First-principles data

- zinc germanium dinitride (space group R-3m): PBE C33 377.1 GPa, C44 29.49 GPa, VRH Poisson's ratio 0.319, longitudinal sound velocity vl (polycrystalline) 6.414 km/s, polycrystalline shear wave velocity 3.309 km/s, Debye characteristic temperature from elastic data 512.1 K
- AlB3N4 (space group P-4m2): PBEsol C33 653.8 GPa, C44 262.8 GPa, VRH Poisson's ratio 0.191, Vickers hardness (empirical model) 37.72 GPa, longitudinal sound velocity vl (polycrystalline) 13.73 km/s, polycrystalline shear wave velocity 8.485 km/s
- ScInN2 (space group P4/mmm): LDA C33 335.5 GPa, C44 133.1 GPa, VRH Poisson's ratio 0.247, longitudinal sound velocity vl (polycrystalline) 7.518 km/s, polycrystalline shear wave velocity 4.359 km/s, Debye characteristic temperature from elastic data 634.6 K
- cadmium zinc telluride CdZnTe2 (space group P-4m2): PBEsol C33 61.92 GPa, C44 23.82 GPa, VRH Poisson's ratio 0.325, longitudinal sound velocity vl (polycrystalline) 3.461 km/s, polycrystalline shear wave velocity 1.762 km/s, Debye characteristic temperature from elastic data 187.1 K
- AlBN2 (space group P-4m2): PBEsol C33 516.2 GPa, C44 212.9 GPa, VRH Poisson's ratio 0.228, Vickers hardness (empirical model) 26.94 GPa, longitudinal sound velocity vl (polycrystalline) 12.23 km/s, polycrystalline shear wave velocity 7.256 km/s
- BeZnSeTe (space group P3m1), -1.5% (0001) biaxial strain: PBEsol C33 146.4 GPa, C44 27.01 GPa, E_strained − E_unstrained 5.203 meV atom⁻¹, mean biaxial stress (tension positive) -2.230 GPa, VRH Poisson's ratio 0.286, longitudinal sound velocity vl (polycrystalline) 4.632 km/s
- titanium tantalum aluminum carbide TiTa3Al2C2 (space group P3m1): PBEsol C33 325.7 GPa, C44 150.7 GPa, VRH Poisson's ratio 0.224, longitudinal sound velocity vl (polycrystalline) 6.052 km/s, polycrystalline shear wave velocity 3.610 km/s, Debye characteristic temperature from elastic data 494.0 K
- zircon-type hafnium(IV) silicate, at a pressure of 12 GPa: PBEsol C33 550.2 GPa, C44 117.7 GPa, VRH Poisson's ratio 0.321, longitudinal sound velocity vl (polycrystalline) 7.776 km/s, polycrystalline shear wave velocity 3.996 km/s, Debye characteristic temperature from elastic data 613.0 K
- wurtzite boron nitride: rev-vdW-DF2 C33 1022 GPa, C44 330.3 GPa, VRH Poisson's ratio 0.118, Vickers hardness (empirical model) 58.01 GPa, longitudinal sound velocity vl (polycrystalline) 16.00 km/s, polycrystalline shear wave velocity 10.53 km/s; vs lab value: Knoop hardness 33.3 GPa (Knoop microhardness), longitudinal speed of sound 16000 m/s (wurtzite, orientational average, inelastic X-ray scattering), transverse speed of sound 11450 m/s (wurtzite, orientational average, inelastic X-ray scattering); BN (cubic, F-43m): Poisson's ratio 0.12 (polycrystal, 298 K)
- scandium yttrium nitride Sc2YN3 (space group I4/mmm): PBEsol C33 392.3 GPa, C44 146.2 GPa, VRH Poisson's ratio 0.196, longitudinal sound velocity vl (polycrystalline) 8.819 km/s, polycrystalline shear wave velocity 5.423 km/s, Debye characteristic temperature from elastic data 771.5 K
- tantalum niobium molybdenum carbide TaNbMoC2 (space group R3m): PBEsol C33 479.4 GPa, C44 142.8 GPa, direction-averaged Drude plasma frequency 5.660 eV, ab-plane unscreened plasma frequency 5.264 eV, free-carrier plasma energy in the c direction 6.379 eV, direction-averaged resistivity scaling figure of merit (ρ0λ) 8.687 10⁻¹⁶ Ω m²
- tantalum hafnium nitride TaHfN (space group P4/nmm): PBEsol C33 297.4 GPa, C44 55.61 GPa, direction-averaged Drude plasma frequency 5.358 eV, ab-plane unscreened plasma frequency 6.282 eV, free-carrier plasma energy in the c direction 2.683 eV, direction-averaged resistivity scaling figure of merit (ρ0λ) 11.70 10⁻¹⁶ Ω m²
- 2H-copper scandium oxide: PBEsol C33 395.6 GPa, C44 19.23 GPa, VRH Poisson's ratio 0.358, longitudinal sound velocity vl (polycrystalline) 6.746 km/s, polycrystalline shear wave velocity 3.171 km/s, Debye characteristic temperature from elastic data 457.6 K
- scandium germanide Sc2Ge (space group P63/mmc): PBEsol C33 154.8 GPa, C44 55.77 GPa, direction-averaged Drude plasma frequency 3.557 eV, ab-plane unscreened plasma frequency 2.558 eV, free-carrier plasma energy in the c direction 4.987 eV, direction-averaged resistivity scaling figure of merit (ρ0λ) 10.54 10⁻¹⁶ Ω m²
- hafnium titanium nitride Hf2TiN3 (space group P-3m1): PBEsol C33 472.1 GPa, C44 212.8 GPa, VRH Poisson's ratio 0.240, longitudinal sound velocity vl (polycrystalline) 6.730 km/s, polycrystalline shear wave velocity 3.935 km/s, Debye characteristic temperature from elastic data 589.6 K
- niobium molybdenum nitride NbMo3N4 (space group P-6m2): r2SCAN C33 742.0 GPa, C44 242.8 GPa, VRH Poisson's ratio 0.236, longitudinal sound velocity vl (polycrystalline) 8.638 km/s, polycrystalline shear wave velocity 5.078 km/s, Debye characteristic temperature from elastic data 772.7 K
- HfZr3N4 (space group P-6m2): r2SCAN C33 555.9 GPa, C44 122.0 GPa, VRH Poisson's ratio 0.245, longitudinal sound velocity vl (polycrystalline) 7.362 km/s, polycrystalline shear wave velocity 4.276 km/s, Debye characteristic temperature from elastic data 618.0 K
- indium aluminum nitride InAlN2 (space group R-3m), same cell size and shape as ScAlN2: PBEsol C33 553.2 GPa, C44 165.5 GPa, VRH Poisson's ratio 0.254, longitudinal sound velocity vl (polycrystalline) 8.364 km/s, polycrystalline shear wave velocity 4.804 km/s, Debye characteristic temperature from elastic data 743.9 K
- scandium gallium aluminum nitride ScGaAl2N4 (space group P-42m), +3.6% (001) biaxial strain: PBEsol C33 176.1 GPa, C44 116.3 GPa, E_strained − E_unstrained 15.86 meV atom⁻¹, mean biaxial stress (tension positive) 5.769 GPa, VRH Poisson's ratio 0.309, longitudinal sound velocity vl (polycrystalline) 8.106 km/s
- Ni3Cu3Sn2 (space group P-6m2): r2SCAN C33 264.0 GPa, C44 58.99 GPa, VRH Poisson's ratio 0.337, longitudinal sound velocity vl (polycrystalline) 4.937 km/s, polycrystalline shear wave velocity 2.448 km/s, Debye characteristic temperature from elastic data 346.1 K
- brucite MgH2O2 (space group P-3m1): PBE+D3(BJ) C33 78.35 GPa, C44 29.84 GPa, VRH Poisson's ratio 0.198; vs lab value: C33 46.3 GPa (brucite, trigonal, single crystal, 300 K, Brillouin scattering), C44 21.7 GPa (brucite, trigonal, single crystal, 300 K, Brillouin scattering)
- Nb2ZrCN2 (space group P3m1): PBEsol C33 462.3 GPa, C44 219.0 GPa, direction-averaged Drude plasma frequency 7.312 eV, ab-plane unscreened plasma frequency 7.350 eV, free-carrier plasma energy in the c direction 7.236 eV, direction-averaged resistivity scaling figure of merit (ρ0λ) 7.127 10⁻¹⁶ Ω m²
- zircon-type ZrSiO4: PBEsol C33 465.4 GPa, C44 103.8 GPa, VRH Poisson's ratio 0.301, longitudinal sound velocity vl (polycrystalline) 8.760 km/s, polycrystalline shear wave velocity 4.678 km/s, Debye characteristic temperature from elastic data 701.1 K; vs lab value: C33 489.3 GPa (zircon, single crystal, 298 K, nonmetamict), C44 113.3 GPa (zircon), Poisson's ratio 0.25 (zircon, 298 K), longitudinal speed of sound 8.935 km/s (zircon, single crystal, 298 K, Hill average from single-crystal elastic constants, ultrasonic pulse), transverse speed of sound 4.828 km/s (zircon, single crystal, 298 K, Hill average from single-crystal elastic constants, ultrasonic pulse), Debye temperature 718 K (single crystal, from elastic constants, mean sound speed from measured single-crystal elastic constants)
- calcite (calcium carbonate): PBEsol C33 85.89 GPa, C44 34.71 GPa, VRH Poisson's ratio 0.323, longitudinal sound velocity vl (polycrystalline) 6.764 km/s, polycrystalline shear wave velocity 3.458 km/s, Debye characteristic temperature from elastic data 501.1 K; vs lab value: C33 81.1 GPa (calcite, single crystal), C44 34.2 GPa (calcite, single crystal, 298 K), Poisson's ratio 0.317 (calcite, 298 K, Hill average from measured single-crystal stiffnesses, ultrasonic pulse), longitudinal speed of sound 6.539 km/s (295 K, Voigt-Reuss-Hill average of measured elastic constants), transverse speed of sound 3.44 km/s (from the bulk and shear moduli), Debye temperature 495 K (298 K, from elastic constants, sound velocities)